First-principles data

hybrid DFT (HSE06) predicts that BaCaMg2P2F2 (space group P4/nmm) has a calculated bandgap of 2.30 eV.
DD-r2SCANH with spin-orbit coupling predicts that cubic ordered Mg0.75Cd0.25Se (space group P-43m) has a calculated bandgap of 3.69 eV.
DFT (r2SCAN) predicts that tetragonal Li4WO5 (space group I4) has a calculated bandgap of 3.68 eV. In experiments on Li4WO5 (P-1), the optical gap is 4.12 eV (powder, absorption onset in UV-Vis diffuse reflectance).
DFT (r2SCAN) predicts that orthorhombic ordered Sr0.5Ca0.5Au (space group Pmma) has a calculated bandgap of 0.00 eV.
hybrid DFT (HSE06) gives α-bismuth iron oxide a calculated bandgap of 3.55 eV.
HSE06+D3 predicts that Cd3BeTe4 (space group I-42m) has a calculated bandgap of 2.21 eV.
DFT (r2SCAN) predicts that B27 titanium monosilicide has a calculated bandgap of 0.00 eV. In experiments on it, the band gap is 0 eV (metallic, no gap).
hybrid DFT (HSE06) gives C6I6 (space group P21/c) a calculated bandgap of 2.00 eV.
hybrid DFT (HSE06) gives α-lithium ditellurite a calculated bandgap of 4.50 eV.
hybrid DFT (HSE06) predicts that triclinic CoGa11Se30 (space group P1) has a calculated bandgap of 0.61 eV.
DFT (r2SCAN) gives hexagonal Ti3Cr2Ge3 (space group P6_3/mcm) a calculated bandgap of 0.00 eV.
DFT (r2SCAN) predicts that monoclinic Ti5TaN6 (space group C2/m) has a calculated bandgap of 0.00 eV.
r2SCANh gives monoclinic La24YIn7O48 (space group Cm) a calculated bandgap of 4.15 eV.
hybrid DFT (HSE06) gives orthorhombic YSeI (space group Pmmn) a calculated bandgap of 3.06 eV.
DD-r2SCANH with spin-orbit coupling gives monoclinic Zn2HfO4 (space group C2/m) a calculated bandgap of 5.66 eV.
DFT (r2SCAN) predicts that Ti2MoIn (space group Fm-3m) has a calculated bandgap of 0.00 eV.
G0W0 with spin-orbit coupling predicts that trigonal BaMg2P2 (space group P-3m1) has a calculated bandgap of 2.14 eV.
HSE06+D3 predicts that triclinic BaGa2SiS6 (space group P1) has a calculated bandgap of 3.64 eV. As measured, BaGa2SiS6 (trigonal, R3) has a band gap of 3.75 eV.
hybrid DFT (HSE06) gives monoclinic CaAg11V12F72 (space group C2/m) a calculated bandgap of 0.00 eV.
hybrid DFT (HSE06) predicts that rhombohedral Ca3MoO6 (space group R-3) has a calculated bandgap of 4.03 eV.
hybrid DFT (HSE06) predicts that CdAl4As4S (space group Cm) has a calculated bandgap of 2.38 eV.
hybrid DFT (HSE06) gives orthorhombic tungsten digermanide (space group Pnma) a calculated bandgap of 0.00 eV.
r2SCANh gives triclinic Sr15BeIn16O40 (space group P1) a calculated bandgap of 2.00 eV.
hybrid DFT (HSE06) gives monoclinic RuGa15Ge4Sb8Te4 (space group Cm) a calculated bandgap of 0.31 eV.